Computed values

- beta-AlNi: DFT (r2SCAN) elastic tensor component C44 135.1 GPa, Poisson's ratio (Voigt–Reuss–Hill average) 0.302, vL (polycrystal) 6.988 km/s, transverse elastic wave velocity in the polycrystal 3.722 km/s, elastic Debye temperature θD 544.9 K; vs measured: C44 116.8 GPa (single crystal), Poisson's ratio 0.31 (single crystal, aggregate average of measured single-crystal constants)
- Zn4S2SeTe (space group I-42m): Stillinger-Weber (force field) elastic tensor component C44 41.64 GPa, Poisson's ratio (Voigt–Reuss–Hill average) 0.313, vL (polycrystal) 5.140 km/s, transverse elastic wave velocity in the polycrystal 2.681 km/s, elastic Debye temperature θD 314.8 K
- TiV2NiSi2 (space group R-3m): PET-OMat-S (machine-learned potential) elastic tensor component C44 92.69 GPa, Poisson's ratio (Voigt–Reuss–Hill average) 0.384
- U2PN2 (space group I4/mmm): DFT-PBEsol elastic tensor component C44 -14.86 GPa
- SrCaSTe (space group R3m): PET-MAD-S 1.6+D3(BJ) (machine-learned potential) elastic tensor component C44 39.04 GPa, Poisson's ratio (Voigt–Reuss–Hill average) 0.240, vL (polycrystal) 4.609 km/s, transverse elastic wave velocity in the polycrystal 2.696 km/s, elastic Debye temperature θD 288.9 K
- BiTlCuCs (space group R3m): MACE-MPA-0 (machine-learned potential) elastic tensor component C44 9.77 GPa, Poisson's ratio (Voigt–Reuss–Hill average) 0.300, vL (polycrystal) 2.036 km/s, transverse elastic wave velocity in the polycrystal 1.089 km/s, elastic Debye temperature θD 109.8 K
- Mg4CdO5 (space group I4/mmm): SevenNet-0 (machine-learned potential) elastic tensor component C44 77.27 GPa, Poisson's ratio (Voigt–Reuss–Hill average) 0.297, vL (polycrystal) 7.451 km/s, transverse elastic wave velocity in the polycrystal 4.006 km/s, elastic Debye temperature θD 604.6 K
- AlAgSiTe4 (space group I-4): PET-OMAD-S (machine-learned potential) elastic tensor component C44 26.90 GPa, Poisson's ratio (Voigt–Reuss–Hill average) 0.252, vL (polycrystal) 3.281 km/s, transverse elastic wave velocity in the polycrystal 1.888 km/s, elastic Debye temperature θD 201.9 K
- Zn2CdS2Se (space group R3m): Stillinger-Weber (force field) elastic tensor component C44 29.99 GPa, Poisson's ratio (Voigt–Reuss–Hill average) 0.312, vL (polycrystal) 5.046 km/s, transverse elastic wave velocity in the polycrystal 2.635 km/s, elastic Debye temperature θD 312.1 K
- Pt5La2Si2 (space group P4/mmm): PET-OMat-S (machine-learned potential) elastic tensor component C44 53.27 GPa, Poisson's ratio (Voigt–Reuss–Hill average) 0.401, vL (polycrystal) 3.537 km/s, transverse elastic wave velocity in the polycrystal 1.438 km/s, elastic Debye temperature θD 182.0 K
- RuCeAsO (space group P4/nmm): MACE-MPA-0 (machine-learned potential) elastic tensor component C44 63.04 GPa, Poisson's ratio (Voigt–Reuss–Hill average) 0.277, vL (polycrystal) 5.232 km/s, transverse elastic wave velocity in the polycrystal 2.907 km/s, elastic Debye temperature θD 376.3 K
- KRbCs4P2 (space group P-62m): PET-OMat-S (machine-learned potential) elastic tensor component C44 5.70 GPa, Poisson's ratio (Voigt–Reuss–Hill average) 0.289, vL (polycrystal) 2.319 km/s, transverse elastic wave velocity in the polycrystal 1.263 km/s, elastic Debye temperature θD 118.1 K